First-principles data

1. tetragonal YPd₂Sn₂ (space group #139): PBEsol+SOC average DOS within approximately ±0.2 eV of the Fermi level 0.535 states/eV per atom
2. monoclinic HfSnO₄ (space group #6): MACE-MPA-0 (machine-learned potential) volume per atom 12 Å³ per atom
3. hexagonal FeCo₄Mn (space group #191): PBEsol (remark: doubtful: the cell is unstable against strain in DFT) elastic tensor component C11 -43.44 GPa, elastic tensor component C12 -219.6 GPa, elastic tensor component C13 124.3 GPa, elastic tensor component C33 343.2 GPa, elastic tensor component C44 8.28 GPa
4. monoclinic SnGeSi₄C₄ (space group #8), P = 3 GPa: OFR2 average DOS within approximately ±0.2 eV of the Fermi level 0.084 states/eV per atom
5. tetragonal CuAlO₂ (space group #122): r2SCAN crystal density 4.649 g/cm^3, average nearest-neighbor distance ⟨d_NN⟩ 1.852 Å, a 4.554 Å, c-axis length 8.439 Å, mean Cu-site bond distance (CN = 4) 2.116 Å; vs experiment: CuAlO2 (delafossite, R-3m): density 5.06 g/cm³
6. cubic TiMnCo₄ (space group #216), biaxially strained by +3% in the (001) plane: r2SCAN (remark: doubtful) calculated energy gap 0.0 eV
7. orthorhombic NiZn₂Cu₅ (space group #47): PBEsol average DOS within approximately ±0.2 eV of the Fermi level 0.376 states/eV per atom
8. monoclinic Zr₂Sn₃Se₁₀ (space group #12), -0.8% axial strain in the [010] direction: r²SCAN+D3(BJ) maximum first-shell Zr–neighbour separation r_max 2.784 Å, mean lateral strain ε_lat 0.197 %
9. rhombohedral Ba₃Bi₄O₉ (space group #155): GW (G0W0@PBEsol) calculated direct gap E_g,dir 2.318 eV
10. tetragonal NaSrHfNbO₆ (space group #131): r2SCAN calculated energy gap 2.9 eV
11. orthorhombic RuB₂: TPSS average DOS within approximately ±0.2 eV of the Fermi level 0.208 states/eV per atom
12. 10H-ZnS, shear strain of +2.25% between the [112̄0] and [11̄00] directions: GW (G0W0@r²SCAN) (remark: doubtful: the k-mesh, or the interpolation on it, may be too coarse) calculated energy gap 3.5 eV; vs experiment: unstrained ZnS (phase not stated): band gap 3.66 eV (300 K)
13. PbHfS3 (space group R3c): HSE06 calculated direct gap E_g,dir 2.110 eV, structural energy difference relative to the Pm3̄m form -176.3 meV/atom
14. triclinic PbAuF₅ (space group #2): HSE06 formation enthalpy -1.7 eV per atom
15. orthorhombic Mo₃CAs (space group #63): r²SCAN+SOC average DOS within approximately ±0.2 eV of the Fermi level 0.710 states/eV per atom
16. HfPdNi2Si4 (space group Pm): LDA (remark: doubtful: it includes the strain energy of another functional's geometry) formation enthalpy -0.5 eV per atom
17. cubic NaAg₃HfTe₄ (space group #215): HSE06 calculated energy gap 2.4 eV
18. rhombohedral BaB₂HfO₆ (space group #148): PBEsol (remark: without LO-TO splitting) maximum zone-center phonon frequency (no LO-TO splitting) 1247 cm-1
19. tetragonal Ba₅Bi₂OSe (space group #123): PBEsol median of the energy distribution of optical transitions 2.921 eV
20. CH7N7O4 (space group Pc): r²SCAN+D3(BJ) a 3.389 Å, unit cell dimension b 7.294 Å, c-axis length 13.78 Å, crystal density 1.772 g/cm^3, average nearest-neighbor distance ⟨d_NN⟩ 1.116 Å, interaxial angle β in the conventional cell 94.50 °; vs experiment: a = 3.599 Å (single crystal, 293 K, single-crystal X-ray diffraction, on the paper's own axes)
21. trigonal YScGa₂O₆ (space group #147): MACE-MPA-0 (machine-learned potential) formation enthalpy -2.9 eV per atom
22. orthorhombic RuPt (space group #51): r2SCAN formation enthalpy 0.1 eV per atom
23. FePt3Zn2 (space group P4/mmm): SOGGA formation enthalpy -0.4 eV per atom
24. tetragonal Nb₂MoPt (space group #123): HSE06 volume per atom 17 Å³ per atom
25. triclinic C₂₂H₁₂N₂O₂S (space group #2), P = 1 GPa: TM (remark: doubtful) harmonic average of the effective mass of holes over crystal directions 5.926 m0
26. rhombohedral Ga₃SbSTe₅ (space group #160): rev-vdW-DF2 volume per atom 27 Å³ per atom
27. tetragonal Sn₂HfPbO₆ (space group #99): MACE-MPA-0 (machine-learned potential) (remark: without LO-TO splitting) maximum zone-center phonon frequency (no LO-TO splitting) 684 cm-1
28. monoclinic HfVSeTe₃ (space group #6), in the HfNbSeTe₃ lattice: rVV10 magnetic moment per atom 0.2 μB/atom
29. orthorhombic ordered CdS₀.₂₅Se₀.₇₅ (space group #25): BLYP+D3(BJ) polycrystalline shear wave velocity 1.428 km s⁻¹, Debye temperature from elastic constants 159.8 K
30. rhombohedral Pb₃SnMgTe₅ (space group #160), ε = -3% along [112̄0], all other strain components zero: r2SCAN average nearest-neighbor distance ⟨d_NN⟩ 3.113 Å, minimum distance from Mg to its nearest neighbors 2.965 Å, maximum first-shell Mg–neighbour separation r_max 3.169 Å
31. Sc2Ag2Cu2InSn (space group P-4m2): vdW-DF3-opt1 average DOS within approximately ±0.2 eV of the Fermi level 0.240 states/eV per atom
32. trigonal Ga₂Al₄N₃As₃ (space group #156): PBEsol average DOS within approximately ±0.4 eV of the Fermi level 0.109 states/eV per atom